First-principles data

Compound, Symmetry, Case, experiment, Method, Result
CrFeO3, "R-3, rhombohedral", -, "CrFeO3 (alloy, R-3c): band gap 1.67 eV (diffuse reflectance at room temperature)", r²SCAN+U, calculated smallest direct gap 1.76 eV
ScZr3Cd4, Im-3m, -, -, r²SCAN, site magnetic moment (max.) 0.30 μ_B; saturation magnetization 0.06 T; magnitude of the spin polarization at the Fermi level 22 %; energy of the lowest non-ferromagnetic order relative to the ferromagnetic state 24 meV per magnetic atom
orthorhombic potassium tetrathioantimonate, -, -, -, the Bethe-Salpeter equation (on r²SCAN's bands), first bright exciton's total oscillator strength 0.31 per nm³; singlet–triplet exchange splitting of the lowest exciton 323.2 meV; lowest bright exciton oscillator strength for optimally polarised light 0.9 per nm³; Eb^BSE (lowest singlet exciton) 1.110 eV; E(first bright exciton) − E(S1) 490 meV; energy of the first non-dark singlet exciton relative to the lowest singlet 485 meV
LaLiPo2, "R-3m, rhombohedral", -, -, r²SCAN+rVV10, mean atomic volume 33.5 Å³/atom
TiMoB2O8, I-4m2, "gap: HSE06, wavelength: 589, thickness: 500", -, r²SCAN with independent particles and HSE06's gap, variation of the optical absorption onset with polarisation 0.08 eV; absorption coefficient at 589 nm 0.00 per μm; theoretical maximum solar cell efficiency for a film 500 nm thick 4.3 %; IPA optical dielectric constant 6.20; constringence 11.5
CsF3O2W, "Ima2, orthorhombic", -, -, r²SCAN, density 5.29 g/cm^3; cohesive energy Ec 5.24 eV/atom
Ga7Al, Pm, -, -, r²SCAN+rVV10, mean atomic volume 19.0 Å³/atom
yttrium selenide fluoride, "P4/nmm, tetragonal", -, -, r²SCAN, density 5.84 g/cm^3; formation energy ΔEcp relative to the most competing phases 26 meV per atom; cohesive energy Ec 5.70 eV/atom
O2PdRh delafossite, -, -, -, r²SCAN+rVV10, mean atomic volume 11.9 Å³/atom
bismuth zinc titanate, "I4mm, tetragonal", -, -, HSE06, calculated smallest direct gap 3.82 eV
Ga2I4Mg, "C2/m, monoclinic", -, -, r²SCAN+rVV10, magnetization M 0.00 Bohr magnetons per atom
Na2O3Sn2, "Pmn2_1, orthorhombic", -, -, HSE06, calculated energy gap 2.02 eV
BaSrPt2P2, P-3m1, -, -, r²SCAN+rVV10, formation energy -1.20 eV/atom
Cu2SeTe, "P4mm, tetragonal", -, -, r²SCAN, density 6.49 g/cm^3; DOS(EF) 0.636 per eV per atom
BeLi2Si, "F-43m, cubic", -, -, r²SCAN, formation energy -0.17 eV/atom
PbCl2-type tin(II) chloride, -, -, "band gap 3.9 eV (300 K, diffuse reflectance), band gap 3.9 eV", HSE06, calculated smallest direct gap 4.16 eV; calculated SOC-corrected band gap 3.86 eV
CdO3SrZn, "Cmcm, orthorhombic", -, -, r²SCAN, magnetization M 0.00 Bohr magnetons per atom
Al3B8Mo, "Fmmm, orthorhombic", -, -, r²SCAN, TDDFT reflectance at 58.4 nm 45.2 %; TDDFT reflectance at 30.4 nm 0.73 %; 1/α at 58.4 nm (TDDFT) 9.2 nm; 1/α at 30.4 nm (TDDFT) 34.1 nm
BeHfNi, "P-6m2, hexagonal", "wavelength: 1064, thickness: 10", -, "r²SCAN, from the optical spectrum", ħω_p (Drude) 5.19 eV
Cl4CsI, "I4/mcm, tetragonal", -, -, rev-vdW-DF2, magnetization M 0.00 Bohr magnetons per atom
Cs2BaHgSb2, Pmc21, -, -, HSE06, calculated energy gap 0.42 eV
ClLuSe, "Pmmn, orthorhombic", -, -, HSE06, calculated energy gap 3.11 eV
S3Sn2Tl2, "C2/c, monoclinic", -, -, r²SCAN, mean atomic volume 28.7 Å³/atom
AcC2CsO6, "C2/c, monoclinic", -, -, PBE0, PBE0 band gap 7.67 eV
CuRbS3Te, "P2_1/m, monoclinic", -, CuRbS3Te (P21/c): band gap 1.95 eV, HSE06, calculated smallest direct gap 2.15 eV
CaInTeI2, P-3m1, -, -, r²SCAN+rVV10, magnetization M 0.00 Bohr magnetons per atom
double perovskite strontium yttrium tantalate, -, -, -, r²SCAN, density 6.38 g/cm^3; formation energy ΔEcp relative to the most competing phases -45 meV per atom; cohesive energy Ec 6.74 eV/atom
KBaCeTaO6, F-43m, -, -, r²SCAN+rVV10, formation energy -3.25 eV/atom
CSeY2, "R-3m, rhombohedral", -, -, "HSE06, on the structure from r²SCAN", HSE06 electronic dielectric constant 11.35
vanadium hemicarbide, "Pnnm, orthorhombic", -, -, PBEsol, phonon-limited electrical resistivity at 300 K in the lowest-resistivity direction 27.04 uOhm cm; resistivity anisotropy ρ_max/ρ_min 1.25; ρph(77 K) from Ziman's resistivity formula 2.29 uOhm cm; temperature coefficient of the phonon-limited resistivity at 300 K 0.43 % per K; Drude relaxation time at 300 K 19.2 fs; ħω_p (PBEsol) 2.93 eV
AcLa2Tl, "P4_2/mmc, tetragonal", -, -, r²SCAN+rVV10, density 8.73 g/cm^3; cohesive energy Ec 3.95 eV/atom; DOS(EF) 1.175 per eV per atom
AcSeTe, "Immm, orthorhombic", -, -, "r²SCAN+rVV10, from the optical spectrum", ħω_p (Drude) 3.30 eV